CdS (R3m)
functional: Stillinger-Weber (force field)
volume: 25 Å3/atom
measured: CdS (F-43m): volume 24.81 Å³/atom (diffraction)

ReS8W3 (Pmm2), +2.4% [001] uniaxial strain
functional: PBE+D3(BJ)
volume: 18 Å3/atom